DFT results

rhombohedral strontium dithionate (R3)
functional: LDA
formation energy: -2.05 eV per atom

monoclinic SbTe5 (P2/m), +2% biaxial strain parallel to (001)
functional: LDA
volume per atom: 31.6 A^3/atom

monoclinic SrH2PbO2Cl2 (Cm)
functional: HSE06+BSE
binding energy of the first direct exciton: 0.674 eV
excitation energy of the lowest-lying bright excitonic state: 3.972 eV
n_BSE(589 nm): 2.099

antifluorite Rh2As
functional: MACE-MPA-0 (machine-learned potential)
remark: without LO-TO splitting
ω_max(Γ): 247 1/cm

monoclinic lanthanum tungsten nitride (P21/m)
functional: GGA-PBEsol
Hill shear modulus: 44.22 GPa
isotropic Young's modulus in the Voigt–Reuss–Hill (VRH) scheme: 115.5 GPa
polycrystalline Poisson's ratio ν (Hill average): 0.307
longitudinal acoustic velocity (polycrystalline average): 4.634 km/s
S-wave velocity of the polycrystalline material: 2.448 km/s

Hf3Te2 (I4/mmm)
functional: rev-vdW-DF2
remark: doubtful: it includes the strain energy of another functional's geometry
formation energy: -0.59 eV per atom

trigonal Al5GaN6 (P3m1), ε_[0001] = -2%, uniaxial
functional: r²SCAN
elastic strain energy: 6.045 meV atom⁻¹
uniaxial stress (+ tensile, − compressive): -8.923 GPa

monoclinic AlCdSiN3 (P21)
functional: PET-MAD-S 1.6 (machine-learned potential)
lowest Γ-point phonon frequency excluding acoustic modes (imaginary reported as negative): 112.0 1/cm

rhombohedral SnHg4S4Te (R3m)
functional: revTPSS
remark: doubtful: it includes the strain energy of another functional's geometry
formation energy: -0.08 eV per atom

trigonal InNaS2 (P-3m1)
functional: r²SCAN
static k value: 13.1

tetragonal ordered CdSe0.5S0.5 (P-4m2), (4+4) SL
functional: PET-OMat-S (machine-learned potential)
remark: doubtful: the k-mesh, or the interpolation on it, may be too coarse
average lattice thermal conductivity at room temperature: 6.271 W/m·K
κph ∥ c at room temperature: 5.980 W/m·K
directionally averaged lattice thermal conductivity at room temperature without isotope scattering: 6.406 W/m·K

rhombohedral In4NSb3 (R3m)
functional: MS-PBEl
remark: doubtful: it includes the strain energy of another functional's geometry
formation energy: 0.22 eV per atom

Zr2TaSiC4 (P3m1), -1.5% biaxial strain in the (11-20) plane
functional: r²SCAN
out-of-plane strain normal to (11-20): 1.482 %

rhombohedral InCu2N (R-3m)
functional: SevenNet-l3i5 (machine-learned potential)
C44: 17.75 GPa
polycrystalline Poisson's ratio ν (Hill average): 0.432
longitudinal acoustic velocity (polycrystalline average): 3.886 km/s
S-wave velocity of the polycrystalline material: 1.348 km/s
Debye temperature derived from elastic moduli: 190.8 K

monoclinic Mo3V2Nb (C2/m)
functional: PET-OMAD-S (machine-learned potential)
Hill shear modulus: 56.44 GPa
isotropic Young's modulus in the Voigt–Reuss–Hill (VRH) scheme: 155.4 GPa
polycrystalline Poisson's ratio ν (Hill average): 0.377
longitudinal acoustic velocity (polycrystalline average): 5.636 km/s
S-wave velocity of the polycrystalline material: 2.506 km/s
Debye temperature derived from elastic moduli: 342.4 K

tetragonal ZnMg4S4Te (I-4)
functional: LC-ωPBE
calculated bandgap: 8.67 eV

In3Ga2AlP6 (P3m1)
functional: GGA-PBEsol
remark: without LO-TO splitting
ω_max(Γ): 438 1/cm

tetragonal vanadium diantimonide (I4/mcm), -3% biaxial strain parallel to (110)
functional: LDA
remark: without LO-TO splitting
ω_max(Γ): 280 1/cm

rhombohedral SrNaP (R-3m)
functional: GW (G0W0@r²SCAN)
calculated Eg^dir: 1.830 eV

tetragonal TaYSb (P4/nmm)
functional: GGA-PBEsol
room-temperature resistivity: 19.6 micro-ohm cm

monoclinic ZnCa2Sr3N3Cl3 (Cm)
functional: GGA-PBEsol
remark: doubtful
directional harmonic mean hole mass ⟨1/mh*⟩⁻¹: 1.427 m0

tetragonal Rb2SeI4 (I4/mmm)
functional: SevenNet-0 (machine-learned potential)
C44: 3.67 GPa
polycrystalline Poisson's ratio ν (Hill average): 0.310
longitudinal acoustic velocity (polycrystalline average): 1.757 km/s
S-wave velocity of the polycrystalline material: 0.921 km/s
Debye temperature derived from elastic moduli: 83.69 K

monoclinic Ga2Au2S3Se (C2)
functional: HSE
formation energy: -0.46 eV per atom

tetragonal ordered W0.5Mo0.5Pt2 (P4/mmm)
functional: r²SCAN
mean density of states in a window of roughly ±0.4 eV centred on EF: 0.667 states/eV per atom

BeZn4SeTe4 (Imm2), +0.5% biaxial strain in the (100) plane
functional: r²SCAN
elastic strain energy: 0.449 meV atom⁻¹
average in-plane stress (σxx + σyy)/2 (tensile > 0): 0.546 GPa

monoclinic ordered Zr0.25Ti0.75Si (Cm), ε_[100] = +1%, uniaxial
functional: WC
volume per atom: 15.5 A^3/atom

CsKWO2F4 (Cm), +3% biaxial strain in the (001) plane, other dimensions held
functional: GGA-PBEsol
remark: without LO-TO splitting
ω_max(Γ): 863 1/cm

orthorhombic Ag2RuW (Ama2)
functional: r²SCAN+D3(BJ)-ATM
formation energy: 0.58 eV per atom

monoclinic CuAg2SiSSe3 (Cm)
functional: PET-OMat-S (machine-learned potential)
volume per atom: 23.0 A^3/atom

P (R-3m)
functional: PBEsol+D3(BJ)
volume per atom: 19.8 A^3/atom
expt.: P (Cmce): volume 19.03 Å³/atom (293 K, diffraction)

SrPtGa3 (I4mm)
functional: HSE
volume per atom: 20.7 A^3/atom

tetragonal AuLiZr2 (P4/mmm)
functional: r²SCAN
volume per atom: 18.9 A^3/atom